Simulation summary

When Cd_Bi in zircon-type bismuth vanadium tetraoxide (1/6 substitution) is calculated with AM05, the computed widest gap in the density of states around E_F is 2.387 eV and the computed energy of the lowest unoccupied state relative to the highest occupied state is 0.000 eV.
We ran HSE06 on Pb3Sn2Se4Te (space group Cm) (remark: doubtful: the cell's symmetry or starting geometry may have kept it from a lower structure) and found that its computed widest gap in the density of states around E_F is 0.437 eV and its computed energy of the lowest unoccupied state relative to the highest occupied state is 0.437 eV.
When Hf_Ta in Mn2Ta2O7 (space group C2/m) (1/6 substitution) is calculated with HSE06 (remark: not the ground state), the computed widest gap in the density of states around E_F is 2.647 eV, the computed energy of the lowest unoccupied state relative to the highest occupied state is 0.428 eV, the total spin moment m_s of the cell is 29 Bohr magnetons and the largest local spin magnetic moment μ_spin is 4.397 Bohr magnetons.
We ran DD-r2SCANH on Sr2PdO4 (space group Pbam) and found that its computed widest gap in the density of states around E_F is 2.409 eV and its computed energy of the lowest unoccupied state relative to the highest occupied state is 2.409 eV.
When neutral V_S (next to 4 Cd) in Cd7ZnS2Se6 (space group Pm) (supercell of 32 atoms) is calculated with r2SCAN0+SOC, the computed widest gap in the density of states around E_F is 2.687 eV and the computed energy of the lowest unoccupied state relative to the highest occupied state is 2.687 eV.
When Cr_Ag in AgNCO (space group P21/m) (1/8 substitution) is calculated with DD-r2SCANH, the computed widest gap in the density of states around E_F is 3.451 eV, the computed energy of the lowest unoccupied state relative to the highest occupied state is 3.451 eV, the total spin moment m_s of the cell is 5 Bohr magnetons and the largest local spin magnetic moment μ_spin is 3.731 Bohr magnetons.
When a neutral Al vacancy in TiAl2Cl8 (space group C2/c) (44-atom cell) is calculated with HSE06+D3(BJ) (remark: doubtful), the computed widest gap in the density of states around E_F is 1.347 eV.
We ran B3LYP on W4Se5Te3 (space group P3m1) and found that its computed widest gap in the density of states around E_F is 0.797 eV and its computed energy of the lowest unoccupied state relative to the highest occupied state is 0.797 eV.
When Ge_C (site 5 of 8) in Zr3Si5C8 (space group P3m1) (1/24 substitution) is calculated with HSEsol, the computed widest gap in the density of states around E_F is 0.977 eV and the computed energy of the lowest unoccupied state relative to the highest occupied state is 0.977 eV.
When neutral V_Ti in lanthanum dititanate (La2Ti2O7) (space group C2/m) (supercell of 33 atoms) is calculated with DD-r2SCANH, the computed widest gap in the density of states around E_F is 4.708 eV and the computed energy of the lowest unoccupied state relative to the highest occupied state is 4.708 eV. In the lab, undoped La2Ti2O7 (P21) shows an optical gap of 4.0 eV.
When SrBi2O6 (space group P-31m) is calculated with evGW@r2SCAN, the computed widest gap in the density of states around E_F is 3.641 eV and the computed energy of the lowest unoccupied state relative to the highest occupied state is 3.641 eV. Measurements on it find a band gap of 1.93 eV (PbSb2O6 type).
When neutral V_Hg in CsRbHgTe (space group F-43m) (supercell of 32 atoms) is calculated with DD-RSH-CAM, the computed widest gap in the density of states around E_F is 2.879 eV and the computed energy of the lowest unoccupied state relative to the highest occupied state is 2.879 eV.
We ran PBEsol on Li2AgMnCl6 (space group P1) and found that its computed widest gap in the density of states around E_F is 0.471 eV and its computed energy of the lowest unoccupied state relative to the highest occupied state is 0.000 eV.
When Mg_Si in zinc metasilicate ilmenite (1/14 substitution) is calculated with HSE06, the computed widest gap in the density of states around E_F is 5.174 eV, the computed energy of the lowest unoccupied state relative to the highest occupied state is 0.000 eV, the total spin moment m_s of the cell is 2 Bohr magnetons and the largest local spin magnetic moment μ_spin is 0.172 Bohr magnetons.
We ran DD-RSH-CAM on neutral V_Mo (site 1 of 4) in molybdic anhydride (MoO3) (space group P1) (supercell of 32 atoms) and found that its computed widest gap in the density of states around E_F is 3.123 eV and its computed energy of the lowest unoccupied state relative to the highest occupied state is 3.123 eV. In the lab, undoped MoO3 (Pnma) shows a band gap of 2.9 eV (crystalline).
When Cu_Zn (site 1 of 5) in HgZn5Se6 (space group P1) (1/20 substitution) is calculated with HSE06, the computed widest gap in the density of states around E_F is 1.648 eV and the computed energy of the lowest unoccupied state relative to the highest occupied state is 0.000 eV.
We ran mTASK on Po2Bi2Se (space group R-3m) and found that its computed widest gap in the density of states around E_F is 0.629 eV and its computed energy of the lowest unoccupied state relative to the highest occupied state is 0.629 eV.
When neutral V_S in 1T-SnSSe (supercell of 27 atoms) is calculated with optB88-vdW, the computed widest gap in the density of states around E_F is 0.316 eV and the computed energy of the lowest unoccupied state relative to the highest occupied state is 0.316 eV. Experimentally, SnSSe (alloy, P-3m1) has a band gap of 1.59 eV (nanostructure, diffuse reflectance).
We ran DD-PBE0 on rhombohedral BaTiO3 (space group R3m) and found that its computed widest gap in the density of states around E_F is 3.926 eV and its computed energy of the lowest unoccupied state relative to the highest occupied state is 3.926 eV. Experimentally, BaTiO3 (P4mm) has a band gap of 3.2 eV.
We ran DD-r2SCANH on Se substituting for Mg in Mg2C (space group Fm-3m) (3.85% Se) (remark: doubtful: the cell's symmetry or starting geometry may have kept it from a lower structure) and found that its computed widest gap in the density of states around E_F is 1.588 eV and its computed energy of the lowest unoccupied state relative to the highest occupied state is 1.588 eV.
We ran HSE06 on Hf2N2Se (space group P63/mmc) and found that its computed widest gap in the density of states around E_F is 1.463 eV and its computed energy of the lowest unoccupied state relative to the highest occupied state is 1.463 eV.
We ran HSE06 on neutral V_O (3-fold site) in CsFeMo2O8 (space group P-3m1) (supercell of 36 atoms) (remark: not the ground state) and found that its computed widest gap in the density of states around E_F is 1.556 eV, its computed energy of the lowest unoccupied state relative to the highest occupied state is 0.695 eV, its total spin moment m_s of the cell is 13 Bohr magnetons and its largest local spin magnetic moment μ_spin is 4.049 Bohr magnetons.
When In7GaSe5S3 (space group P3m1) is calculated with HSE06+D3, the computed widest gap in the density of states around E_F is 1.202 eV and the computed energy of the lowest unoccupied state relative to the highest occupied state is 1.202 eV.
When InAl3Sb4 (space group P-4m2) is calculated with r2SCAN+rVV10, the computed widest gap in the density of states around E_F is 1.300 eV and the computed energy of the lowest unoccupied state relative to the highest occupied state is 1.300 eV.
We ran DD-RSH-CAM on zinc blende magnesium monosulfide and found that its computed widest gap in the density of states around E_F is 5.580 eV and its computed energy of the lowest unoccupied state relative to the highest occupied state is 5.580 eV.
We ran r2SCANh on Al_Ge in NaGeSbO5 (space group C2/c) (1/6 substitution) and found that its computed widest gap in the density of states around E_F is 3.549 eV, its computed energy of the lowest unoccupied state relative to the highest occupied state is 0.293 eV, its total spin moment m_s of the cell is 1 Bohr magnetons and its largest local spin magnetic moment μ_spin is 0.229 Bohr magnetons.
We ran HSE06 on Rb2CaCdF6 (space group Fm-3m) and found that its computed widest gap in the density of states around E_F is 7.183 eV and its computed energy of the lowest unoccupied state relative to the highest occupied state is 7.183 eV.
When Te_Sb (site 1 of 3) in Ga4AlSb5 (space group I-4m2) (1/15 substitution) is calculated with r2SCAN, the computed widest gap in the density of states around E_F is 0.533 eV and the computed energy of the lowest unoccupied state relative to the highest occupied state is 0.000 eV. As measured, Al0.2Ga0.8Sb (alloy, F-43m) has a band gap of 0.94 eV (300 K, cast ingot, p-type 8.6e17 to 2.8e18 cm-3, optical).
When Nb substituting for W in CuWO4 (space group P21/c) (1 in 4) is calculated with HSE06 (remark: not the ground state), the computed widest gap in the density of states around E_F is 0.705 eV, the computed energy of the lowest unoccupied state relative to the highest occupied state is 0.705 eV, the total spin moment m_s of the cell is 5 Bohr magnetons and the largest local spin magnetic moment μ_spin is 1.080 Bohr magnetons. As measured, undoped CuWO4 (P-1) has a band gap of 2.25 eV.
We ran AM05 on Pb_Al in 2H-copper aluminum dioxide (12.5% Pb doping) (remark: doubtful) and found that its computed widest gap in the density of states around E_F is 0.268 eV.
When In4GaAl2N7 (space group Cm) is calculated with PBEsol, the computed widest gap in the density of states around E_F is 0.570 eV and the computed energy of the lowest unoccupied state relative to the highest occupied state is 0.570 eV.
When gallium(I) tetrachloroaluminate (GaAlCl4) (space group P21/c) is calculated with mBJ, the computed widest gap in the density of states around E_F is 4.852 eV and the computed energy of the lowest unoccupied state relative to the highest occupied state is 4.852 eV.